Calculations on triclinic GaLuRb₂Br₃Cl₃ (space group P1) with DSH+SOC yield a theoretical electronic band gap of 5.54 eV. Calculations on orthorhombic cuprous aluminate (CuAlO₂) (space group Pna2₁) with r2SCAN (remark: without LO-TO splitting) yield a highest optical phonon frequency at Γ of 830 cm⁻¹. When CuAlO2 (delafossite, R-3m) is measured, the highest zone-centre phonon is 767 cm⁻¹ (powder, Raman spectroscopy). Calculations on TiZrVSe6 (space group R3) with optB88-vdW (remark: doubtful: it includes the strain energy of another functional's geometry) yield a formation energy of -1.10 eV/atom. Calculations on MoP (space group P-6m2) with PBEsol+DMFT yield a maximum long-time d-shell magnetic moment in the paramagnetic phase of 0.077 μ_B, a max. instantaneous d moment of 1.719 μ_B and a quasiparticle mass enhancement of 1.104. With HSE06, we obtain for bcc niobium metal (+0.75% uniaxial deformation along [001]) an electronic density of states near the Fermi level (within about 0.2 eV) of 1.247 states/eV per atom and a mean Fermi speed of 6.728 10⁵ m/s. Calculations on trigonal strontium magnesium phosphide (SrMg₂P₂) (space group P3̄m1) (+2.4% uniaxial deformation along [0001]) with PET-MAD-S 1.6+D3(BJ) (machine-learned potential) yield an average κL at room temperature of 6.881 W/m-K, a phonon thermal conductivity perpendicular to the c-axis at room temperature of 7.442 W/m-K, a c-axis lattice thermal conductivity at room temperature of 5.758 W/m-K and a directionally averaged lattice thermal conductivity at room temperature without isotope scattering of 6.984 W/m-K. With PET-OMat-S (machine-learned potential), we obtain for trigonal Ga₂In₄P₃As₃ (space group P3m1) (3 GPa) a volume of 24.9 Å3/atom. Calculations on tetragonal Ag-Ta-W-Mo compound AgTaW₂Mo₄ (space group P4/mmm) with PBEsol yield an elastic stiffness constant C33 of 351.9 GPa, an elastic stiffness constant C44 of 97.01 GPa, a νH of 0.336, a speed of sound (longitudinal, polycrystalline) of 5.316 km/s, an isotropic aggregate VS of 2.640 km/s and a ΘD (elastic) of 351.1 K. With PET-OMAD-S (machine-learned potential), we obtain for orthorhombic ruthenium germanide (RuGe) (space group Pnma) (fixed NiGe cell) a maximum phonon frequency at Γ (simulation cell) of 332.2 cm⁻¹. Calculations on TaRu2Si (space group P4/mmm) with RPA@r2SCAN yield a formation energy of -0.50 eV/atom. With PBEsol, we obtain for rhombohedral Al₃InPSb₃ (space group R3m) a lowest Γ-point phonon frequency excluding acoustic modes (imaginary reported as negative) of 38.93 cm⁻¹. Calculations on tetragonal platinum monoboride (PtB) (space group I4₁/amd) (fixed NiB cell) with r2SCAN+SOC yield an electronic density of states near the Fermi level (within about 0.2 eV) of 0.247 states/eV per atom. With PET-OMat-S (machine-learned potential), we obtain for Sc2Sn (space group P63/mmc) a GH of 35.23 GPa, a Hill-averaged Young's modulus of 90.35 GPa, an elastic stiffness constant C11 of 121.3 GPa, an elastic stiffness constant C12 of 69.85 GPa, an elastic stiffness constant C13 of 25.65 GPa and an elastic stiffness constant C33 of 139.7 GPa. Calculations on rhombohedral molybdenum disulphide (+1% uniaxial deformation along [11̄00]) with LDA (remark: without LO-TO splitting) yield a highest optical phonon frequency at Γ of 469 cm⁻¹. When unstrained MoS2 (P63/mmc) is measured, the highest zone-centre phonon is 470 cm⁻¹ (300 K, infrared reflectivity). With r2SCAN, we obtain for Sr2SF2 (space group P-3m1) a theoretical minimum direct band gap of 3.937 eV. Calculations on tetragonal calcium selenogallate (CaGa₂Se₄) (space group P4̄2m) with PBEsol+D3(BJ) yield a formation energy of -0.82 eV/atom. With PBEsol, we obtain for tetragonal magnesium mercury zinc telluride (MgHg₂Zn₂Te₅) (space group I4̄m2) a volume of 31.5 Å3/atom. Calculations on tetragonal Nb-Pt-Al compound NbPtAl₂ (space group P4/mmm) (-1.5% uniaxial deformation along [001]) with HISS (remark: without LO-TO splitting) yield a highest optical phonon frequency at Γ of 352 cm⁻¹. With PET-OMat-S (machine-learned potential), we obtain for rhombohedral Al₅N₂PAs₂ (space group R3m) a GH of 37.11 GPa, a Hill-averaged Young's modulus of 97.72 GPa, an elastic stiffness constant C11 of 125.1 GPa, an elastic stiffness constant C12 of 60.72 GPa, an elastic stiffness constant C13 of 58.16 GPa and an elastic stiffness constant C33 of 215.0 GPa. With vdW-DF, we obtain for orthorhombic ScLuS₂BrCl (space group Pmm2) a lowest Γ-point phonon frequency excluding acoustic modes (imaginary reported as negative) of 58.91 cm⁻¹. With HSE12, we obtain for monoclinic Zr₂SSe₂Te (space group Pm) (+2.4% strain along the [001] axis, no transverse cell relaxation) a theoretical minimum direct band gap of 0.850 eV. With HSE06, we obtain for tetragonal Au₂Ca₂SeTeF₂ (space group P4mm) a theoretical electronic band gap of 1.02 eV. With r2SCAN, we obtain for rhombohedral Zn₃CaBa₂O₃S₃ (space group R3) a volume of 19.8 Å3/atom. Calculations on monoclinic tantalum tungsten oxide (Ta₂WO₈) (space group Cm) (+2.25% biaxial strain parallel to (001)) with SevenNet-0 (machine-learned potential) (remark: without LO-TO splitting) yield a highest optical phonon frequency at Γ of 780 cm⁻¹. With optB88-vdW, we obtain for triclinic Au₄S₄I₃Br (space group P1) an alloy formation enthalpy from the P1̄ parent compounds AuSBr and AuSI of 0.831 meV atom⁻¹. With HSE06, we obtain for trigonal yttrium copper selenide (YCuSe₂) (space group P3m1) a lowest Γ-point phonon frequency excluding acoustic modes (imaginary reported as negative) of 76.30 cm⁻¹. Calculations on hexagonal Hf-Ta compound HfTa₂ (space group P6̄m2) with HSE06 yield an electronic density of states near the Fermi level (within about 0.2 eV) of 0.935 states/eV per atom and a mean Fermi speed of 4.242 10⁵ m/s. With PBEsol, we obtain for tetragonal tungsten molybdenum silicide (WMoSi₂) (space group P4mm) a ρ0λ averaged over transport directions of 22.67 10⁻¹⁶ Ω m², a basal-plane resistivity scaling figure of merit (ρ0λ) of 21.72 10⁻¹⁶ Ω m², a ρ × λ parallel to the c axis of 24.82 10⁻¹⁶ Ω m², a νH of 0.228, a speed of sound (longitudinal, polycrystalline) of 6.775 km/s and an isotropic aggregate VS of 4.022 km/s. Calculations on tetragonal Ba₂SeTe (space group P4/mmm) with PET-MAD-S 1.6 (machine-learned potential) yield a volume of 40.1 Å3/atom. Calculations on cubic Rh-Cu-Al compound RhCu₂Al (space group F4̄3m) with r2SCAN yield a formation energy of -0.41 eV/atom. With SevenNet-0 (machine-learned potential), we obtain for Sr2CaZn3 (space group P4/mmm) a lowest Γ-point phonon frequency excluding acoustic modes (imaginary reported as negative) of 45.72 cm⁻¹. With SevenNet-l3i5 (machine-learned potential), we obtain for orthorhombic Pt-Zn-Al compound Pt₅ZnAl₂ (space group Cmmm) a GH of 55.57 GPa, a Hill-averaged Young's modulus of 152.9 GPa, a νH of 0.376, a speed of sound (longitudinal, polycrystalline) of 4.263 km/s, an isotropic aggregate VS of 1.904 km/s and a ΘD (elastic) of 260.3 K.